DFT results

Formula & Space group & System & lab value & Functional & Remark & Result \\
\hline
potassium nitrate-IV & - & (010) surface, d_slab = 7.9 Å & - & LDA & - & mean distance to the nearest neighbour 1.525 Å; distance between the film's outermost nuclei 7.258 Å; shortest distance between two atoms 1.229 Å \\
CrVO3 & R3c & - & - & PBEsol & - & density of states within about 0.4 eV of the Fermi level 0.434 states/eV per atom; spin polarisation near the Fermi level -93.14 %; largest spin moment on one atom 1.941 μB \\
Ga₇AlN₂P₆ & Cm, no. 8 & C_N defect (next to 3 Al and 1 Ga), 1 of 6 replaced & - & PBE & - & lattice constant a 6.433 Å; lattice constant b 3.715 Å; lattice constant c 24.72 Å; mean distance from the doped site to its 4 nearest neighbours 2.118 Å; change in volume per atom 0.001 % \\
WTeSe & C2/m & sheet, 1 layer & - & rev-vdW-DF2 & - & electron affinity 3.56 eV \\
TiSiC₂ & R3m, no. 160 & Sc_Ti defect, biaxially strained by -1% in the ordered crystal's own (0001) plane, 1 out of 16 & - & PBEsol & - & substitution energy 1.62 eV \\
Mg₃ZnTe₄ & P-43m, no. 215 & Cl_Te defect, 1 of 16 replaced & - & SevenNet-l3i5+D3(BJ) (machine-learned potential) & - & substitution energy -1.02 eV \\
InAl₂As₃ & I-4m2, no. 119 & (100) surface, d_slab = 6.1 Å & - & revPBE & - & ionization potential 4.91 eV \\
RuNiSi₄ & R-3m, no. 166 & (11-20) surface, d_slab = 7.7 Å & - & PBE & - & work function 4.83 eV \\
niobium (Nb) & - & slab model of the (001) surface, roughly 12 Å in thickness, outermost Nb sites occupied by Fe & - & PBE & - & density of states within about 0.2 eV of the Fermi level 1.411 states/eV per atom; spin polarisation near the Fermi level -17.10 %; largest spin moment on one atom 2.358 μB \\
graphite (carbon) & P6₃/mmc, no. 194 & Si_C defect (site 1 of 2), 1 of 36 replaced & - & GFN1-xTB (tight binding) & - & theoretical gap between filled and empty levels 0.033 eV \\
In5Ga3Se5S3 & P1 & neutral Ga vacancy (site 1 of 3), 32-atom cell, from the pure elements & - & PET-OMat-S+D3(BJ) (machine-learned potential) & - & formation energy 2.32 eV \\
Mg3PSb & Cmme & - & - & HSE06 & - & theoretical band gap 0.00 eV \\
Mg₃S₂Se & P31m, no. 157 & - & - & PBE & doubtful: it includes the strain energy of another functional's geometry & formation energy -1.38 eV per atom \\
Ga3AsSb2 & Imm2 & (100) surface, 6.4 Å film & - & PET-MAD-S 1.6 (machine-learned potential) & - & surface energy 0.61 J/m² \\
YTaBr₅Cl₃ & P1, no. 1 & - & - & PBE+D3(BJ) & - & theoretical band gap 1.36 eV \\
ZrTi2C3 & Immm & - & - & PBE & - & volume 11.2 Å³ per atom \\
AgCuAl & I4mm, no. 107 & - & - & PBE & - & lowest optical phonon at the zone centre (negative if imaginary) 134.2 cm⁻¹ \\
Al₂B₂AsP₂Sb & P1, no. 1 & - & - & PBEsol & - & lattice constant a 3.526 Å; lattice constant b 6.435 Å; lattice constant c 6.596 Å; density 3.913 g/cm³; mean distance to the nearest neighbour 2.135 Å; mean distance from As to its nearest neighbour 2.096 Å \\
iron monoaluminide (FeAl) & - & slab model of the (110) surface, roughly 8 Å in thickness, outermost Al sites occupied by Co & - & PBEsol & - & density of states within about 0.2 eV of the Fermi level 1.189 states/eV per atom; spin polarisation near the Fermi level -58.04 %; largest spin moment on one atom 2.570 μB \\
Mo₂Co₂NiSi₄ & P3m1, no. 156 & (11-20) surface, d_slab = 5.6 Å & - & PBEsol & - & mean distance to the nearest neighbour 2.292 Å; distance between the film's outermost nuclei 4.084 Å; shortest distance between two atoms 2.177 Å \\
PdNiGeSi & Pmn21 & (100) surface, 5.2 Å film & - & rSCAN & - & density of states within about 0.2 eV of the Fermi level 0.417 states/eV per atom \\
beta-K₂Hg₃Ge₂S₈ & - & Cl_S defect (site 4 of 4), 12.5% Cl-doped & undoped K2Hg3Ge2S8 (C2): optical gap = 2.7 eV (at an unstated temperature) & revTPSS & - & theoretical widest gap near the Fermi level 0.986 eV; theoretical gap between filled and empty levels 0.000 eV \\
InAlPAs & R3m, no. 160 & (11-20) surface, d_slab = 8.2 Å & - & PBE & - & mean distance to the nearest neighbour 2.451 Å; distance between the film's outermost nuclei 7.165 Å; shortest distance between two atoms 2.365 Å \\
Sb₄Te₅Se & Cm, no. 8 & (010) surface, d_slab = 6.3 Å & - & r²SCAN & doubtful: it includes the strain energy of another functional's geometry & surface energy 0.33 J/m² \\